Computed values

With PET-OMat-S (machine-learned potential), we obtain for KEuAg2As2 (P-3m1) an average volume per atom of 26.2 Å³/atom.
Calculations on orthorhombic Ni2Si (+2% [100] uniaxial strain) with PET-OMat-S (machine-learned potential) yield an average volume per atom of 11.0 Å³/atom. Experimentally, unstrained Ni2Si (Pnma) has a volume of 10.92 Å³/atom (diffraction).